Cs1 I6 La1 Li1 Na1 [R3] was studied in rSCAN (remark: doubtful), where its mh* (harmonic average over directions) equals 1.546 m_e.
F2 Nb1 O8 Ta1 Zr2 [P2] was studied in LDA (remark: doubtful: it includes the strain energy of another functional's geometry), where its formation energy referenced to the P2221 phases of ZrNbO4F and ZrTaO4F equals 0.497 meV atom⁻¹.
Within r2SCAN, Hf1 Nb1 Sn1 Ti1 [P4mm] is found to have an enthalpy of formation of -0.3 eV atom⁻¹.
Within PBEsol, Al1 Co2 Ge2 [P-3m1] is found to have a lowest zone-center optical phonon frequency (negative if imaginary) of 151.4 cm-1.
Ag6 Bi1 Sb1 [Pmm2] was studied in MACE-MPA-0 (machine-learned potential), where its enthalpy of formation equals 0.0 eV atom⁻¹.
Within HSE06, Au1 K5 O2 S1 [P4/mmm] is found to have a theoretical band gap of 2.7 eV.
Within r2SCAN, Pd1 W3 [Pm-3n] is found to have an average DOS within approximately ±0.2 eV of the Fermi level of 0.905 states/eV per atom.
Within HSE06, Si3Ge2Sn [P3m1] (-0.8% uniaxial strain along [0001]) is found to have a theoretical band gap of 0.5 eV.
Within HSE06, CuAl2-type In2Cu [I4/mcm] (remark: without LO-TO splitting) is found to have an ω_max(Γ) of 168 cm-1.
K2 Na1 P1 [F-43m] was studied in PET-OMat-S (machine-learned potential), where its average volume per atom equals 28 Å^3/atom.
Within OFR2, Cu2 Na2 Se1 Te1 [P-6m2] is found to have a theoretical band gap of 0.0 eV.
Within PET-OMat-S (machine-learned potential), HfZr2TiN4 [Pmm2] is found to have an incompressibility of 242 GPa.
NiGe [P6/mmm] was studied in r²SCAN+SOC, where its theoretical band gap equals 0.0 eV.
macedonite (PbTiO3) (+2.25% [001]/[100] shear strain) was studied in HSE06, where its theoretical band gap equals 3.1 eV.
Within rVV10, As2 S6 Ti1 [R3] (under biaxial strain of -0.75% in the (0001) plane) is found to have an average volume per atom of 24 Å^3/atom.
Hf1 Se6 Ti1 Zr1 [P312] was studied in r2SCAN (remark: doubtful: it includes the strain energy of another functional's geometry), where its enthalpy of formation equals -1.5 eV atom⁻¹.
Ba1 Mg1 Se4 Zr1 [P4/nbm] (under biaxial strain of +0.8% in the (001) plane) was studied in r2SCAN, where its strain component in the direction normal to (001) equals -0.259 %.
Within r²SCAN+SOC, Au1 Ca2 Co3 [R-3m] is found to have a magnetization M of 0.7 μ_B/atom.
Within SCAN0, Ba3HfZr2O9 [P-3m1] (+3.38% shear strain between [0001] and [11-20]) is found to have a theoretical direct gap Eg,dir of 6.052 eV.
Ba2 Nb2 O8 Sr1 [R-3m] (lattice parameters set to Ba2SrV2O8 values) was studied in vdW-DF3-opt2, where its theoretical band gap equals 4.6 eV.
Experiment gives YTaO4 (C2/c) a band gap of 5.0 eV (transmittance). M-YTaO4 was studied in evGW0@r²SCAN, where its theoretical direct gap Eg,dir equals 6.478 eV.
Au9 Hf1 Nb2 [P-3m1] was studied in MACE-MPA-0 (machine-learned potential), where its stiffness matrix element C44 equals 16.96 GPa, its polycrystalline Poisson's ratio ν (Hill average) equals 0.438, its polycrystalline P-wave velocity equals 3.288 km s⁻¹, its vt (polycrystal) equals 1.096 km s⁻¹ and its Debye temperature derived from elastic moduli equals 140.5 K.
Al1 Au2 Zn1 [P4/mmm] was studied in optB86b-vdW, where its theoretical band gap equals 0.0 eV.
Br1 I5 In1 Na1 Sr2 [P1] was studied in r2SCAN, where its average volume per atom equals 44 Å^3/atom.
Within PBE0, Ga1 La1 Se2 [P2_1] is found to have a theoretical band gap of 1.7 eV.
Nb1 Zn3 Zr4 [P4/mmm] was studied in PET-OMat-S (machine-learned potential), where its average volume per atom equals 19 Å^3/atom.
Within PBEsol+D3(BJ), Au2 Ba1 P2 Sr1 [P-3m1] is found to have a theoretical band gap of 0.0 eV.
Within HSE06, Pt1 Rh1 Ta1 Zn1 [I-4m2] is found to have an average DOS within approximately ±0.2 eV of the Fermi level of 0.099 states/eV per atom, a G_VRH of 93.04 GPa, a VRH Young's modulus of 247.4 GPa, a stiffness matrix element C11 of 294.5 GPa, a stiffness matrix element C12 of 219.4 GPa and a stiffness matrix element C13 of 189.2 GPa.
Within PBEsol, Mo1 Pd1 Ti2 [P4/mmm] is found to have an enthalpy of formation of -0.4 eV atom⁻¹.
Within HISS+SOC, Cu2 S1 Te2 [C2/m] (lattice parameters set to Ag2Te2S values) (remark: doubtful: a control may not isolate what it is meant to, or may not be quite as described) is found to have an average DOS within approximately ±0.2 eV of the Fermi level of 0.350 states/eV per atom.
Bi1 Hf2 Na1 O6 [Imm2] was studied in HISS+SOC, where its incompressibility equals 136 GPa.
Within PBEsol, Ge2 Mo1 Ti1 [Imm2] is found to have a polycrystalline Poisson's ratio ν (Hill average) of 0.343, a polycrystalline P-wave velocity of 5.515 km s⁻¹, a vt (polycrystal) of 2.698 km s⁻¹ and a Debye temperature derived from elastic moduli of 365.4 K.